[HSE06 hybrid DFT] TaLaO4 (space group I41/a), +2.4% biaxial strain in the (001) plane: a-axis lattice constant = 5.532 Å, c lattice constant = 11.38 Å, theoretical density = 7.317 g/cm3, ⟨dNN⟩ = 1.975 Å, shortest Ta nearest-neighbour distance = 1.871 Å, longest Ta bond length in the first coordination shell = 1.871 Å
[r2SCAN meta-GGA] In5P3Sb2 (space group Imm2): a-axis lattice constant = 4.354 Å, cell length b = 21.88 Å, c lattice constant = 6.131 Å, theoretical density = 5.178 g/cm3, ⟨dNN⟩ = 2.608 Å
[r2SCAN meta-GGA] MgLaCuZn (space group Imm2): a-axis lattice constant = 4.918 Å, cell length b = 4.925 Å, c lattice constant = 6.967 Å, theoretical density = 5.749 g/cm3, ⟨dNN⟩ = 3.013 Å, average distance from Cu to its 8 nearest neighbors = 3.015 Å
[HSE06 hybrid DFT] Al2GaScN4 (space group Cmmm), +0.75% uniaxial strain along [100]: a-axis lattice constant = 5.983 Å, cell length b = 8.361 Å, c lattice constant = 2.996 Å, theoretical density = 4.979 g/cm3, ⟨dNN⟩ = 2.078 Å, shortest Al nearest-neighbour distance = 2.091 Å
[GGA-PBEsol] V2NiO6 (space group C2/m): a-axis lattice constant = 9.631 Å, cell length b = 3.226 Å, c lattice constant = 7.111 Å, theoretical density = 3.857 g/cm3, ⟨dNN⟩ = 1.720 Å, lattice parameter β (conventional cell) = 91.14 degrees
[HSE06+D3] SBr (space group Aea2), at 2 GPa: a-axis lattice constant = 13.41 Å, cell length b = 6.448 Å, c lattice constant = 4.939 Å, theoretical density = 3.482 g/cm3, ⟨dNN⟩ = 2.079 Å, shortest Br nearest-neighbour distance = 2.231 Å; vs measured: SBr (Aea2): a = 13.49, b = 6.788, c = 5.245 Å (diffraction, on the paper's own axes)
[r2SCAN meta-GGA] Zn2Hg2CdSe5 (space group I-4m2), +1% biaxial strain in the (001) plane: a-axis lattice constant = 4.236 Å, c lattice constant = 29.75 Å, theoretical density = 6.468 g/cm3, ⟨dNN⟩ = 2.569 Å, shortest Hg nearest-neighbour distance = 2.665 Å, longest Hg bond length in the first coordination shell = 2.667 Å
[r2SCAN meta-GGA] PtRh (space group P4/mmm): a-axis lattice constant = 2.739 Å, c lattice constant = 3.865 Å, theoretical density = 17.07 g/cm3, ⟨dNN⟩ = 2.736 Å, minimum distance from Rh to any other atom = 2.736 Å
[r2SCAN meta-GGA] PbS2 (space group Pnnm): a-axis lattice constant = 5.419 Å, cell length b = 7.050 Å, c lattice constant = 4.420 Å, theoretical density = 5.336 g/cm3, ⟨dNN⟩ = 2.376 Å
[r2SCAN meta-GGA] Au2MgCa (space group P4/mmm): a-axis lattice constant = 3.456 Å, c lattice constant = 6.876 Å, theoretical density = 9.269 g/cm3, ⟨dNN⟩ = 2.928 Å
[r2SCAN meta-GGA] Zr3MgN (space group Pm-3m): a-axis lattice constant = 4.519 Å, theoretical density = 5.615 g/cm3, ⟨dNN⟩ = 2.446 Å
[GGA-PBEsol] Al2YSi2 (space group C2/m): a-axis lattice constant = 5.604 Å, cell length b = 5.611 Å, c lattice constant = 6.282 Å, theoretical density = 3.725 g/cm3, ⟨dNN⟩ = 2.584 Å, lattice parameter β (conventional cell) = 116.1 degrees
[r2SCAN meta-GGA] MnV3Ta2 (space group R-3m): a-axis lattice constant = 5.017 Å, c lattice constant = 11.90 Å, theoretical density = 10.94 g/cm3, ⟨dNN⟩ = 2.594 Å
[r2SCAN meta-GGA] SnPb2SSe2 (space group Imm2): a-axis lattice constant = 4.276 Å, cell length b = 6.060 Å, c lattice constant = 12.96 Å, theoretical density = 7.152 g/cm3, ⟨dNN⟩ = 2.929 Å
[r2SCAN meta-GGA] TiV5Sn2 (space group P-4m2): a-axis lattice constant = 5.020 Å, c lattice constant = 4.907 Å, theoretical density = 7.251 g/cm3, ⟨dNN⟩ = 2.510 Å
[r2SCAN meta-GGA] MgGeSe2 (space group P-3m1): a-axis lattice constant = 3.923 Å, c lattice constant = 6.573 Å, theoretical density = 4.832 g/cm3, ⟨dNN⟩ = 2.775 Å
[r2SCAN meta-GGA] CuSi (space group Immm), at 5 GPa: a-axis lattice constant = 2.487 Å, cell length b = 3.579 Å, c lattice constant = 11.96 Å, theoretical density = 5.715 g/cm3, ⟨dNN⟩ = 2.384 Å, shortest Cu nearest-neighbour distance = 2.401 Å
[r2SCAN meta-GGA] cristobalite-type BPO4 (space group I-4): a-axis lattice constant = 4.355 Å, c lattice constant = 6.662 Å, theoretical density = 2.781 g/cm3, ⟨dNN⟩ = 1.474 Å, shortest O nearest-neighbour distance = 1.464 Å, longest O bond length in the first coordination shell = 1.527 Å; vs measured: a = 4.34, c = 6.65 Å (tetragonal, ordered low-cristobalite superstructure, 293 K, powder X-ray diffraction with LaB6 standard), density = 2.807 g/cm³ (tetragonal, X-ray density, hydrothermally grown)
[r2SCAN meta-GGA] B2 HfCo: a-axis lattice constant = 3.169 Å, theoretical density = 12.39 g/cm3, ⟨dNN⟩ = 2.745 Å, average distance from Hf to its 8 nearest neighbors = 2.745 Å; vs measured: a = 3.165 Å (primitive cubic, powder, mechanically alloyed)
[r2SCAN meta-GGA] Ni2Co2Cu (space group C2/m): a-axis lattice constant = 4.282 Å, cell length b = 2.471 Å, c lattice constant = 10.25 Å, theoretical density = 9.236 g/cm3, ⟨dNN⟩ = 2.461 Å, average distance from Cu to its 12 nearest neighbors = 2.493 Å
[HSE06+D3] SiBr2Cl (space group C2/m), at 0.5 GPa: a-axis lattice constant = 6.400 Å, cell length b = 11.47 Å, c lattice constant = 7.338 Å, theoretical density = 2.858 g/cm3, ⟨dNN⟩ = 2.111 Å, shortest Cl nearest-neighbour distance = 2.030 Å
[r2SCAN meta-GGA] HfTiAuCu (space group P4mm): a-axis lattice constant = 3.302 Å, c lattice constant = 6.135 Å, theoretical density = 12.09 g/cm3, ⟨dNN⟩ = 2.745 Å
[r2SCAN meta-GGA] Hg2Cd4S3TeSe2 (space group Cm), -2.4% biaxial strain in the (001) plane: a-axis lattice constant = 21.80 Å, cell length b = 4.210 Å, c lattice constant = 7.187 Å, theoretical density = 6.205 g/cm3, ⟨dNN⟩ = 2.564 Å, shortest Te nearest-neighbour distance = 2.755 Å
[r2SCAN meta-GGA] AlIn4As3Sb2 (space group R3m), -0.75% biaxial strain in the (0001) plane: a-axis lattice constant = 4.351 Å, c lattice constant = 54.21 Å, theoretical density = 5.351 g/cm3, ⟨dNN⟩ = 2.648 Å, shortest As nearest-neighbour distance = 2.601 Å, longest As bond length in the first coordination shell = 2.659 Å